{"compound": "Au2Cu", "space_group": "P-3m1", "system": "indium replacing gold, 1/18 substitution", "method": "PBEsol", "remark": "doubtful", "substitutional energy [eV]": -0.22}
{"compound": "FeSb3", "space_group": "Im-3", "system": "neutral iron-on-antimony antisite, calculated in a cell of 32 atoms", "method": "r2SCAN", "DOS within ~0.4 eV of E_F [states/eV per atom]": 0.550, "spin polarization P close to the Fermi level [%]": -54.06, "net spin magnetisation per cell [μB]": 13.43, "largest local spin magnetic moment μ_spin [μB]": 3.177}
{"compound": "C54 TiGe2", "space_group": "Fddd", "system": "tantalum replacing titanium, 8.33% Ta-doped", "method": "r2SCAN", "lattice constant a [Å]": 5.024, "b lattice parameter [Å]": 8.618, "c lattice constant [Å]": 8.774, "⟨d_NN⟩ (dopant site, 10-fold coordination) [Å]": 2.798, "relative variation of the volume per atom [%]": 0.070}
{"compound": "1T-TiSe2", "system": "2D sheet, 1 ML", "method": "LDA", "energy of cleavage [J/m2]": 0.30}
{"compound": "half-Heusler ScNiSb", "space_group": "F-43m", "system": "(110) surface, 10.7 Å film", "method": "PBE0", "electron affinity χ [eV]": 3.31}
{"compound": "ZnO", "system": "(10-10) facet, film thickness 8.4 Å", "method": "PBEsol", "surface energy [J/m2]": 0.99}
{"compound": "Ta3N5", "space_group": "Cmcm", "system": "(001) surface, 10.3 Å film", "expt.": "Ta3N5 (orthorhombic, Cmcm): ionisation energy 6.2 eV (nanostructure, UPS)", "method": "PBE0@PBE", "VBM depth below vacuum [eV]": 5.84}
{"compound": "Ag5In3", "space_group": "P-3m1", "system": "platinum replacing silver (site 2 of 3), 1/20 substitution", "method": "PET-OMat-S (machine-learned potential)", "substitutional energy [eV]": 0.06}
{"compound": "Ga2AlSb3", "space_group": "I-4m2", "system": "(100) facet, film thickness 6.6 Å", "method": "HSE06@PBE", "VBM depth below vacuum [eV]": 5.02}
{"compound": "wurtzite InSb", "space_group": "P6_3mc", "system": "(11-20) facet, film thickness 4.7 Å", "method": "LDA", "remark": "doubtful: it includes the strain energy of another functional's geometry", "surface energy [J/m2]": 0.44}
{"compound": "SnGe9", "space_group": "Cm", "system": "neutral Ge vacancy (site 6 of 9), 30-atom cell", "method": "PBE", "calculated E_LUMO − E_HOMO [eV]": 0.000}
{"compound": "ordered Cs0.5Rb0.5O", "space_group": "Imm2", "method": "revPBE", "remark": "doubtful: it includes the strain energy of another functional's geometry", "formation energy referenced to the Immm phases of CsO and RbO [meV/atom]": 3.832}